Simulation summary

According to rVV10, trigonal Cd2Cu4S3Se3 (space group P3m1) (remark: doubtful: it includes the strain energy of another functional's geometry) has a formation energy from the elements of -0.27 eV per atom.
At the r²SCAN level, cubic tantalum iridium silicide (TaIrSi) (space group F-43m) (-3% axial strain in the [111] direction) shows a length of lattice vector a of 5.898 Å, a calculated density of 13.01 g/cm^3, a mean NN distance of 2.511 Å, a minimum first-shell coordination distance d_min of Ta of 2.523 Å, a maximum first-shell Ta–neighbour separation r_max of 2.564 Å and an average Poisson strain of 0.873 %.
According to MS-PBEl, rhombohedral rubidium chromium sulfide (RbCrS2) (space group R3m) (biaxial ε∥ = +2%, (10-10) plane) has a net magnetization of 0.75 μB/atom.
According to SevenNet-l3i5 (machine-learned potential), rhombohedral PSN (space group R-3) has a lowest zone-center optical phonon frequency (negative if imaginary) of -81.08 cm^-1.
According to PBEsol, AcSCl (space group F-43m) (+0.5% biaxial strain in the (111) plane) has a strain energy Es of 0.300 meV/atom and a mean in-plane stress (negative in compression) of 0.374 GPa.
At the LDA level, cubic Sc4P3S (space group Pm-3m) shows a DOS near EF (about ±0.4 eV) of 0.224 states/eV per atom and an E_mix (ref. ScS and ScP, both Fm-3m) of -50.63 meV/atom.
According to PBEsol, NiCu2Al3 (space group Cmmm) (remark: doubtful) has a free-carrier plasma energy averaged over all directions of 6.648 eV.
At the PBEsol+D3(BJ) level, CBrN (space group Pmmn) (remark: without LO-TO splitting) shows a maximum zone-center phonon frequency (no LO-TO splitting) of 2220 cm^-1. As measured, it has a highest zone-centre phonon of 2190 cm⁻¹ (polycrystal, 78 K, Raman).